Simulation summary

Compound & Space group & System & experiment & Method & Remark & Result \\
\hline
1T-silicon ditelluride & P-3m1 & Mn on the Si site, substituted fraction x = 1/9 & - & rev-vdW-DF2 & - & near-E$_{F}$ spin polarization -4.79 %; largest local magnetic moment (spin contribution) 2.784 Bohr magnetons \\
Sr2PtZn & P21/m & (100) surface, 5.8 Å film & - & r2SCAN+SOC & - & calculated band-gap energy 0.00 eV \\
body-centered cubic gold & - & - & - & DFT-PBEsol & - & density of states N(E) averaged over approximately E$_{F}$ ± 0.4 eV 0.274 states/eV per atom \\
ZnPtSr & P6$_{3}$/mmc & - & - & AM05 & - & mean atomic volume 22.9 Å^3/atom \\
Ga$_{7}$MgBa$_{2}$ & P-4m2 & Ag on the Mg site, substituted fraction x = 1/4 & - & SevenNet-l3i5 (machine-learned potential) & - & substitutional energy 0.11 eV \\
Nb3TeCl7 & P-3m1 & - & - & r2SCAN+D3(BJ) & - & calculated band-gap energy 0.89 eV \\
Al$_{2}$AuTi$_{3}$ & P4/mmm & (110) surface plane, 4.0 Å thick film & - & DFT-HSE06 & - & E$_{vac}$ − E$_{F}$ 4.13 eV \\
Cs2PbCl2At2 & I4/mmm & (100) surface, 8.5 Å film & - & DFT-r2SCAN & - & specific surface energy 0.16 J/m^2 \\
GaP (gallium monophosphide) & P4$_{2}$/mnm & - & GaP (F-43m): smallest direct gap 2.9 eV (extrapolated to 0 K, photoconductivity) & HSE12s & - & calculated direct band gap 2.091 eV \\
Ir$_{2}$In$_{2}$O$_{7}$ & Fd-3m & - & - & DFT-r2SCAN & - & bulk modulus B 215 GPa \\
MoTaN & R3m & (11-20) surface plane, 5.9 Å thick film & - & DFT-HSE06 & - & density of states N(E) averaged over approximately E$_{F}$ ± 0.2 eV 0.418 states/eV per atom \\
SrCo2N2 & I4/mcm & (100) surface, 6.0 Å film & - & DFT-r2SCAN & - & EA 2.95 eV \\
Ca$_{3}$N$_{2}$ (tricalcium dinitride) & R-3c & (10-10) surface plane, 3.5 Å thick film & - & sX-LDA & doubtful: it includes the strain energy of another functional's geometry & specific surface energy 0.82 J/m^2 \\
TiSnSe4 & C2/m & sheet, 1 layer & - & DFT (LDA) & doubtful: the cells may differ in a second way, such as a distortion that only some of them made, so their differences needn't come from the stated change & E$_{vac}$ − E$_{F}$ 6.01 eV \\
In$_{2}$Zn$_{2}$Au$_{4}$Ca$_{3}$ & P-3m1 & - & - & DFT-r2SCAN & - & density of states N(E) averaged over approximately E$_{F}$ ± 0.4 eV 0.456 states/eV per atom \\
AlPt$_{2}$ScCa & I-4m2 & neutral Al-on-Sc antisite defect, pure-element reservoirs, 25-atom supercell & - & r2SCAN+rVV10 & doubtful: it includes the strain energy of another functional's geometry & formation enthalpy 0.20 eV \\
Al$_{4}$In$_{3}$AsSb$_{6}$ & R3m & neutral In vacancy (next to 1 As and 3 Sb), 42-atom simulation cell & - & DFT-PBEsol & doubtful: it relaxed to a cell whose proportions differ from the given one's by over 8% & total spin moment m$_{s}$ of the cell 0.548 Bohr magnetons; largest local magnetic moment (spin contribution) 0.084 Bohr magnetons \\
VP$_{4}$ (vanadium tetraphosphide) & - & film, in (001) orientation,, t ≈ 8 Å, outermost P atoms replaced with Sb & - & DFT (LDA) & - & E$_{vac}$ − E$_{F}$ 4.90 eV \\
Au$_{2}$Pd$_{7}$Ta$_{3}$ & I4/mmm & neutral Au-on-Pd antisite defect (next to 2 Au, 6 Pd and 4 Ta), 24-atom simulation cell & - & DFT-PBEsol & - & density of states N(E) averaged over approximately E$_{F}$ ± 0.4 eV 0.520 states/eV per atom \\
A15 IrV$_{3}$ & Pm-3n & - & - & MS1 & - & density of states N(E) averaged over approximately E$_{F}$ ± 0.4 eV 0.684 states/eV per atom \\
Sb2SSeTe & C2/m & sheet, 2 layers & - & r2SCAN+D3(BJ) & - & mean NN distance 2.824 Å; z$_{max}$ − z$_{min}$ of the atomic positions 16.91 Å; average spacing between adjacent layers 9.894 Å \\
HgS (mercury(II) sulfide) & Pmn2$_{1}$ & - & HgS (F-43m): volume 25.05 Å³/atom (diffraction) & DFT-PBEsol & - & mean atomic volume 23.7 Å^3/atom \\
ZnAgCuSr$_{2}$ & Cm & - & - & DFT (LDA) & doubtful: it includes the strain energy of another functional's geometry & enthalpy of mixing ΔH$_{mix}$ from the Immm end members Sr$_{2}$Cu$_{2}$Zn and Sr$_{2}$Ag$_{2}$Zn 7.058 meV atom⁻¹ \\
PdBaO$_{3}$ & C2/m & (010) surface plane, 11.3 Å thick film & - & HISS & - & EA 3.19 eV \\